{"compound": "Fe1 O3 Sb1", "space_group": "R3c, rhombohedral", "system": "magnetic moments reversed on every other (0001) plane", "method": "LDA", "mean atomic volume [Å³ per atom]": 11}
{"compound": "As2 B3 Ga1 Sb2", "space_group": "P3m1, trigonal", "method": "PBEsol", "mean atomic volume [Å³ per atom]": 18}
{"compound": "Pb2HfTiO6", "space_group": "P4mm", "method": "MACE-MPA-0 (machine-learned potential)", "mean atomic volume [Å³ per atom]": 14}
{"compound": "Sb2 Se2 Te1", "space_group": "R3m, rhombohedral", "experiment": "volume 28.79 Å³/atom (diffraction)", "method": "PBE+D3(BJ)", "mean atomic volume [Å³ per atom]": 28}
{"compound": "O3 Se3 Te2", "space_group": "Cmm2, orthorhombic", "system": "under 4 GPa pressure", "method": "PBEsol", "mean atomic volume [Å³ per atom]": 21}
{"compound": "rocksalt TiN", "space_group": "Fm3̄m, cubic", "experiment": "volume 9.49 Å³/atom (diffraction)", "method": "PET-MAD-S 1.6 (machine-learned potential)", "mean atomic volume [Å³ per atom]": 10}
{"compound": "Ge1 K1 Li3 O4", "space_group": "P1̄, triclinic", "method": "PBEsol", "mean atomic volume [Å³ per atom]": 11}
{"compound": "C1 Li1", "space_group": "Immm, orthorhombic", "system": "(001) plane strained biaxially by +1.5%", "experiment": "unstrained C1 Li1 (Immm): volume 11.99 Å³/atom (diffraction)", "method": "PBE+D3(BJ)", "mean atomic volume [Å³ per atom]": 12}
{"compound": "CsCl-type CsI", "space_group": "Pm-3m", "system": "at 2 GPa", "experiment": "CsI (Pm-3m) at ambient pressure: volume 47.62 Å³/atom (diffraction)", "method": "r2SCAN", "mean atomic volume [Å³ per atom]": 44}
{"compound": "ordered AlP₀.₂₅As₀.₅Sb₀.₂₅", "space_group": "Pmm2, orthorhombic", "system": "under uniaxial strain of +0.8% in the [100] direction", "method": "GFN1-xTB (tight binding)", "mean atomic volume [Å³ per atom]": 22}
{"compound": "Hf1 S4 W1", "space_group": "P2₁/m, monoclinic", "system": "under 6 GPa pressure", "method": "PBE+D3(BJ)", "mean atomic volume [Å³ per atom]": 18}
{"compound": "Ga1 In1 O4 Zn1", "space_group": "R3m, rhombohedral", "method": "MACE-MPA-0 (machine-learned potential)", "mean atomic volume [Å³ per atom]": 12}